Simulation summary

[AM05] yttrium indium aluminum nitride (Y₂In₂AlN₅) in R3̄m, No. 166: V/N = 12.4 Å³/atom
[HSE06] GaInAg₂SeTe₃ in P1, No. 1: V/N = 31.0 Å³/atom
[HISS+SOC] intermetallic LaZn₃Al in I4mm, No. 107: V/N = 20.1 Å³/atom
[r²SCAN] Hg₆MgSe₆Te in R3m, No. 160: V/N = 30.0 Å³/atom
[PET-OMAD-S (machine-learned potential)] wurtzite SiC: V/N = 10.4 Å³/atom [measured: volume = 10.34 Å³/atom (diffraction)]
[HSE12s] calcium cadmium silicide (CaCdSi) in F4̄3m, No. 216: V/N = 25.1 Å³/atom
[HSE06] intermetallic TaCo₃ in Fmmm, No. 69 (remark: doubtful): V/N = 12.8 Å³/atom [measured: TaCo3 (Pm-3m): volume = 12.36 Å³/atom (diffraction)]
[PBEsol] NaCl-type CsBr: V/N = 46.4 Å³/atom
[PBEsol] intermetallic BaCuZn₂Ga in Imm2, No. 44: V/N = 20.4 Å³/atom
[PBEsol] ZnCu₂SiS₄ in Pmn2₁, No. 31, under 10 GPa: V/N = 16.0 Å³/atom [measured: ZnCu2SiS4 (Pmn21) at ambient pressure: volume = 18.26 Å³/atom (296 K, diffraction)]
[SevenNet-l3i5+D3(BJ) (machine-learned potential)] F in R3̄m, No. 166, under 1 GPa: V/N = 13.5 Å³/atom
[vdW-DF3-opt1] barium palladium oxide (Ba₂PdO₄) in Cmmm, No. 65: V/N = 19.4 Å³/atom